According to GW (G0W0 from PBE), NaInF₄ (sodium indium fluoride) (R3̄m, rhombohedral) has a calculated E_g (direct) of 8.157 eV.
At the DFT-HSE06 level, GeSn3O8 (Pmmm) shows a calculated E_g (direct) of 2.508 eV.
According to HSEsol, potassium hexafluoronickelate(IV) (K₂NiF₆) (Fm3̄m, cubic) has a calculated E_g (direct) of 4.129 eV.
At the DFT-PBEsol level, a 2D sheet of W₂MoS₃Se₃ (uniaxial strain of +2.4% in the sheet plane, transverse to the shortest primitive vector) shows a calculated E_g (direct) of 1.617 eV.
According to DFT-HSE06, B1 lithium chloride (biaxial ε_∥ = -1%, (001) plane) has a calculated E_g (direct) of 8.030 eV. When unstrained LiCl (Fm-3m) is measured, the optical gap is 8.6 eV (lowest absorption peak).
At the DFT-PBE level, ferroelectric orthorhombic hafnium oxide (+2% biaxial strain parallel to (001), zero out-of-plane strain) shows a calculated E_g (direct) of 4.644 eV. In experiments on unstrained HfO2 (phase not stated), the smallest direct gap is 5.9 eV.
At the r²SCAN0 level, SnSiO₄ (F4̄3m, cubic) (under an applied pressure of 2 GPa) shows a calculated E_g (direct) of 6.255 eV.
At the DFT-PBEsol level, a sheet of Bi2Te3 shows a calculated E_g (direct) of 1.244 eV.
According to r²SCAN+D3(BJ), indium phosphide (InP) (under uniaxial strain of -1.5% in the [110] direction, other dimensions fixed) has a calculated E_g (direct) of 1.112 eV. In the lab, unstrained InP (sphalerite, F-43m) shows a band gap of 1.35 eV (at Γ).
At the PBEsol+D3(BJ) level, argutite (germanium dioxide) (biaxial ε_∥ = +1.5%, (001) plane) shows a calculated E_g (direct) of 1.438 eV. In the lab, unstrained GeO2 (rutile, P42/mnm) shows a band gap of 4.68 eV (10 K, optical absorption).
According to HSE06@PBE, InGa₃Te₄ (indium gallium telluride) (P3m1, trigonal) has a calculated E_g (direct) of 0.811 eV.
At the GW (G0W0 from PBE) level, α-calcium fluoride (biaxial ε_∥ = +2%, (001) plane) shows a calculated E_g (direct) of 10.40 eV. Experiment gives unstrained CaF2 (Fm-3m) a smallest direct gap of 12.1 eV (far-UV reflectance).
At the DFT-PBEsol level, tetragonal barium titanate shows a calculated E_g (direct) of 2.211 eV. As measured, BaTiO3 (P4mm) has a smallest direct gap of 3.13 eV (tetragonal, single crystal, 298 K, from k^2 extrapolation, optical absorption edge).
According to DFT-HSE06, AlIn₃As₄ (aluminum indium arsenide) (P4̄3m, cubic) has a calculated E_g (direct) of 1.099 eV.
According to PBE0@PBE, ST12 carbon has a calculated E_g (direct) of 7.638 eV. Experiment gives C (diamond, Fd-3m) a smallest direct gap of 7.12 eV (natural diamond, onset of direct absorption, optical absorption).
According to rev-vdW-DF2, CuAlGeSe₄ (I4̄, tetragonal) has a calculated E_g (direct) of 0.988 eV.
According to PBEsol0, stannite Cu2CdGeSe4 (I-42m) (-3.6% biaxial strain in the (001) plane, other dimensions held) has a calculated E_g (direct) of 1.420 eV. In the lab, unstrained Cu2CdGeSe4 (α, stannite type, I-42m) shows a band gap of 1.2 eV.
At the DFT-PBEsol level, Cu₂InAlO₄ (copper indium aluminum oxide) (P2/m, monoclinic) (under uniaxial strain of +1.5% in the [010] direction, other dimensions fixed) shows a calculated E_g (direct) of 1.105 eV.
According to GLLB-SC, a 2D sheet of Ge₂PBr (+2% in-plane biaxial strain) has a calculated E_g (direct) of 1.793 eV.
At the DFT-r2SCAN level, silver sulfide bromide (Ag₃SBr) (R3, rhombohedral) shows a calculated E_g (direct) of 1.323 eV.
At the PBE0 level, NaMgP (sodium magnesium phosphide) (P6₃mc, hexagonal) shows a calculated E_g (direct) of 2.319 eV.
At the DFT-HSE06 level, tin disulfide (SnS₂) (P6₂22, hexagonal) shows a calculated E_g (direct) of 1.800 eV. When SnS2 (P-3m1) is measured, the smallest direct gap is 2.88 eV (optical measurement).
According to DFT-HSE06, YSc₂N₃ (yttrium scandium nitride) (P4/mmm, tetragonal) has a calculated E_g (direct) of 0.900 eV.
At the PBEsol+D3(BJ) level, InGaO₃ (indium gallium oxide) (R3̄, rhombohedral) (biaxial ε_∥ = +2%, (0001) plane) shows a calculated E_g (direct) of 1.752 eV. As measured, unstrained InGaO3 (β-Ga2O3 type, C2/m) has a band gap of 3.3 eV (approximate).
According to DFT (LDA), GeBi₂Sb₂Te₇ (P3̄m1, trigonal) (biaxial ε_∥ = -2.4%, (0001) plane) has a calculated E_g (direct) of 0.322 eV.
At the DFT-HSE06 level, bismuth antimonide (BiSb) (R3m, rhombohedral) (remark: doubtful: the gap is so narrow that the bands may be crossed or inverted) shows a calculated E_g (direct) of 0.506 eV.
At the DFT-PBE level, GeSiO₄ (P3̄m1, trigonal) shows a calculated E_g (direct) of 3.656 eV.
According to HSE06@PBE, BaPbZr₂O₆ (barium lead zirconium oxide) (Cm, monoclinic) (-2.25% biaxial strain parallel to (100), zero out-of-plane strain) has a calculated E_g (direct) of 5.221 eV.
At the GLLB-SC level, a 2D sheet of germanium phosphide (GeP) shows a calculated E_g (direct) of 2.798 eV.
According to DFT-HSE06, Al₅As₂Sb₃ (I4̄m2, tetragonal) (+1.5% biaxial strain parallel to (001), zero out-of-plane strain) has a calculated E_g (direct) of 1.460 eV.
At the DFT-PBEsol level, Pb₄Mg₄S₇Se (Cm, monoclinic) (biaxial ε_∥ = -0.5%, (100) plane) shows a calculated E_g (direct) of 1.593 eV.
According to DFT-HSE06, a 2D sheet of lead selenide (PbSe) has a calculated E_g (direct) of 1.673 eV.